Calculated properties

Crystal & Symmetry & Case & Method & Remark & Result & expt. \\
\hline
mercury(II) sulfide & R3m & - & GGA-PBEsol & - & 589 nm reflectivity 29.02 %; 589 nm refractive index 3.105; k (589 nm) 0.804; 193 nm refractive index 2.252; k (193 nm) 1.505 & HgS (phase not stated): refractive index = 2.85 (optical region) \\
HfVMo2N2 (hafnium vanadium molybdenum nitride) & Amm2 & - & MACE-MPA-0 (machine-learned potential) & without LO-TO splitting & maximum zone-center phonon frequency (no LO-TO splitting) 626 1/cm & - \\
La-Rh-Al compound La2Rh3Al & R-3m & - & r²SCAN & without LO-TO splitting & maximum zone-center phonon frequency (no LO-TO splitting) 325 1/cm & - \\
BeZnSe2 & Pmc21 & - & PET-OMAD-S (machine-learned potential) & - & mean atomic volume 19.5 Å^3/atom & - \\
Cu-Ag-Sn compound Cu4Ag3Sn3 & P3m1 & -1.5% (0001) biaxial strain & r²SCAN & - & DOS within ~0.2 eV of EF 0.347 states/eV per atom; elastic strain energy 2.875 meV atom⁻¹; half-trace of the in-plane stress tensor (compression negative) -1.597 GPa & - \\
calcium tetraborate & Cmcm & +2.4% (001) biaxial strain & GGA-PBEsol & - & mean atomic volume 8.5 Å^3/atom & - \\
Hf-Co-Ga compound HfCoGa2 & Cmcm & +2% equibiaxial strain in (100), other strain components zero & r2SCAN+SOC & - & DOS within ~0.2 eV of EF 0.417 states/eV per atom & - \\
carbon ditelluride & P4_2/mnm & - & rVV10 & - & mean atomic volume 34.9 Å^3/atom & - \\
Co-Pt compound Co2Pt & Cmcm & - & r2SCAN+rVV10 & - & mean atomic volume 12.3 Å^3/atom & - \\
Lu-Nb-Al compound LuNb2Al4 & I4/mmm & +1% (001) biaxial strain & r²SCAN & - & lattice parameter a 6.895 Å; c-axis lattice parameter 5.417 Å; mass density 6.045 g/cm3; mean nearest-neighbour distance 2.732 Å; shortest Lu nearest-neighbour distance 2.979 Å; longest Lu bond length in the first coordination shell 3.704 Å & - \\
Rb2SBr4 & I4/mmm & +1.5% [100]/[001] shear strain & r²SCAN & doubtful & electron effective mass m* 0.72 mₑ & - \\
SnCd3Se4 & I4/mmm & -3% biaxial strain in the (001) plane, other dimensions held & GGA-PBEsol & - & calculated electronic band gap 0.00 eV & - \\
strontium hexafluoroplumbate(IV) & R-3 & - & r2SCANh & - & calculated electronic band gap 5.57 eV & - \\
Nb5Ag3 & Cmm2 & - & HSE & - & DOS within ~0.2 eV of EF 0.672 states/eV per atom & - \\
BaLaMn2S5 & P4/mmm & at 4 GPa & GGA-PBEsol & - & magnetization M 0.79 Bohr magnetons per atom & - \\
Mn-Co-Ni compound Mn3Co2Ni7 & Pmmm & - & DFT-LDA & - & magnetization M 1.10 Bohr magnetons per atom & - \\
ThCr2Si2-type BaPd2As2 & I4/mmm & at 3 GPa & LAK & - & DOS within ~0.2 eV of EF 0.413 states/eV per atom & - \\
AgAuN2O6 & P2 & under an applied pressure of 8 GPa & sX-LDA & - & calculated electronic band gap 2.66 eV & - \\
RhNiAl & P3m1 & - & r²SCAN & doubtful & bulk modulus B0 175 GPa & - \\
TiP-type HfAs & - & +3% (0001) biaxial strain & r²SCAN & - & DOS within ~0.2 eV of EF 0.328 states/eV per atom; elastic strain energy 20.10 meV atom⁻¹; half-trace of the in-plane stress tensor (compression negative) 5.338 GPa & - \\
NaLiTiF6 (sodium lithium titanium fluoride) & P312 & - & DD-PBE0 & - & calculated electronic band gap 9.74 eV & - \\
ordered CuAl0.5In0.5O2 & R-3m & in the unit cell of Cu2InGaO4 & GGA-PBEsol & doubtful & directionally averaged hole effective mass (harmonic mean) 3.314 mₑ & - \\
La-Pd-Ag compound La2Pd2Ag & Cmmm & - & r²SCAN & - & lattice parameter a 4.207 Å; lattice constant b 14.97 Å; c-axis lattice parameter 3.898 Å; mass density 8.096 g/cm3; mean nearest-neighbour distance 2.881 Å; shortest La nearest-neighbour distance 2.992 Å & - \\
NbAs2 & C2/m & started as C2/m & MS2 & - & calculated electronic band gap 0.00 eV & band gap = 0 eV (a metal, no gap) \\
Nb-Cu-Co-Al compound NbCu2CoAl2 & Pmma & +1% [010] uniaxial strain & r²SCAN & - & lattice parameter a 4.199 Å; lattice constant b 2.872 Å; c-axis lattice parameter 13.00 Å; mass density 7.050 g/cm3; mean nearest-neighbour distance 2.489 Å; shortest Cu nearest-neighbour distance 2.445 Å & - \\
Hf3Cr2C4N & R3m & - & MACE-MPA-0 (machine-learned potential) & - & enthalpy of formation -0.66 eV per atom & - \\
Fe-Pt compound Fe7Pt & P4/mmm & - & r²SCAN & - & mean atomic volume 12.3 Å^3/atom & - \\
NaLiGeTeO6 & R3 & +2% biaxial strain in the (0001) plane, other dimensions held & HSE & - & calculated electronic band gap 4.74 eV & - \\
RePt3O6 & Cmmm & - & MACE-MPA-0 (machine-learned potential) & without LO-TO splitting & maximum zone-center phonon frequency (no LO-TO splitting) 535 1/cm & - \\
face-centered cubic elemental ruthenium & - & - & r²SCAN & - & DOS within ~0.2 eV of EF 1.035 states/eV per atom; average vF 7.098 10⁵ m/s & - \\
RbClF6 & R-3m & - & r²SCAN & - & enthalpy of formation -1.28 eV per atom & - \\
Co-Pd-Ni compound CoPdNi & Imm2 & - & GGA-PBEsol & - & mean atomic volume 11.9 Å^3/atom & - \\